{"compound": "Ga₂Se₂Te", "space_group": "No. 166", "system": "-0.5% biaxial strain parallel to (0001)", "method": "r²SCAN+rVV10", "volume per atom [Å³/atom]": 23.5, "measured": "unstrained Ga2Se2Te (I41md): volume 28.26 Å³/atom (diffraction)"}
{"compound": "CsGaHP", "space_group": "No. 156", "method": "PBEsol", "volume per atom [Å³/atom]": 22.2}
{"compound": "ordered Ga₀.₅Al₀.₅BN₂", "space_group": "No. 6", "method": "PBEsol", "volume per atom [Å³/atom]": 8.2}
{"compound": "FeS", "space_group": "No. 129", "system": "+1% [100] uniaxial strain", "method": "rVV10", "volume per atom [Å³/atom]": 16.4, "measured": "unstrained FeS (P4/nmm): volume 16.98 Å³/atom (diffraction)"}
{"compound": "F₆FeRh", "space_group": "No. 148", "method": "PBEsol", "volume per atom [Å³/atom]": 12.4}
{"compound": "Sb", "space_group": "No. 139", "method": "mBEEF", "volume per atom [Å³/atom]": 25.9, "measured": "Sb (R-3m): volume 29.99 Å³/atom (78 K, diffraction)"}
{"compound": "Na2LaO6I", "space_group": "R-3", "system": "-1% biaxial strain in the (11-20) plane", "method": "PBEsol", "volume per atom [Å³/atom]": 13.7}
{"compound": "Al₄Rh₃Ru", "space_group": "No. 123", "method": "rMS-RPBEl", "volume per atom [Å³/atom]": 13.3}
{"compound": "ordered LaAs₀.₅Sb₀.₅", "space_group": "No. 166", "method": "HSE06", "volume per atom [Å³/atom]": 32.1}
{"compound": "BCSc₆Sn₂", "space_group": "No. 225", "method": "r²SCAN", "volume per atom [Å³/atom]": 19.3}
{"compound": "AgH₆Rb₂Rh", "space_group": "No. 164", "system": "-4.5% biaxial strain parallel to (0001)", "method": "r²SCAN", "volume per atom [Å³/atom]": 14.9}
{"compound": "Cu₄Ge₂Zr₃", "space_group": "No. 189", "method": "HISS", "volume per atom [Å³/atom]": 15.9}
{"compound": "ordered Hg₀.₇₅Zn₀.₂₅Se", "space_group": "No. 160", "system": "+1% biaxial strain parallel to (112̄0)", "method": "PBEsol", "volume per atom [Å³/atom]": 27.4}
{"compound": "Bi₂Se₃", "space_group": "No. 11", "system": "-3% biaxial strain parallel to (100)", "method": "HSE06", "volume per atom [Å³/atom]": 31.7, "measured": "unstrained Bi2Se3 (R-3m): volume 28.38 Å³/atom (diffraction)"}
{"compound": "AuBiO₂", "space_group": "No. 11", "method": "AM05", "volume per atom [Å³/atom]": 17.3}
{"compound": "gamma-AlTi", "space_group": "No. 123", "system": "-2% [001] uniaxial strain", "method": "HISS", "volume per atom [Å³/atom]": 15.8}